Computed values

Within HSE, Al1 Ir1 Mg1 Zr1 [F-43m, No. 216] is found to have a volume of 16.4 Å³/atom.
Within rVV10, C8H6CrO4 [P-1, No. 2] is found to have a volume of 11.1 Å³/atom. Experimentally, C8H6CrO4 (P-1) has a volume of 11.65 Å³/atom (137 K, diffraction).
Co1 In4 [Im-3m, No. 229] was studied in LDA, where its volume equals 21.3 Å³/atom.
Within N12, Y2RuCo3 [R-3m] is found to have a volume of 15.3 Å³/atom.
Within GGA-PBEsol, Al1 As1 In2 Sb2 [F222, No. 22] (ε_[001] = +1%, uniaxial) is found to have a volume of 24.1 Å³/atom.
La2 Zn17 [R-3m, No. 166] was studied in MACE-MPA-0 (machine-learned potential), where its volume equals 16.8 Å³/atom. In the lab, it shows a volume of 16.89 Å³/atom (diffraction).
O3 W1 [P4/nmm, No. 129] was studied in vdW-DF3-opt2, where its volume equals 14.0 Å³/atom. Measurements on it find a volume of 13.83 Å³/atom (diffraction).
cubic perovskite BaBiO3 (at a pressure of 4 GPa) was studied in GGA-PBEsol, where its volume equals 16.0 Å³/atom. In experiments on BaBiO3 (C2/m) at ambient pressure, the volume is 16.51 Å³/atom (diffraction).
Cu1 Ni8 Pd1 Sn2 [P3m1, No. 156] was studied in MACE-MPA-0 (machine-learned potential), where its volume equals 12.8 Å³/atom.
Within r²SCAN, Al1 Au2 Ba1 Sn1 [P4/nmm, No. 129] (at a pressure of 2 GPa) is found to have a volume of 23.8 Å³/atom.
Y7In2Se3 [C2/m] (-1.5% biaxial strain in the (001) plane) was studied in PET-OMAD-S (machine-learned potential), where its volume equals 25.9 Å³/atom.
Within HSE, Ru (+0.8% biaxial strain parallel to (0001)) is found to have a volume of 13.4 Å³/atom. Experiment gives unstrained Ru (P63/mmc) a volume of 13.55 Å³/atom (diffraction).